Calculated properties

Compound; Space group; Case; experiment; Functional; Cell volume per atom [A^3/atom]
zinc-blende ZnSe; F-43m; +2% biaxial strain in the (001) plane; unstrained ZnSe (F-43m): volume 22.55 Å³/atom (diffraction); PBEsol; 23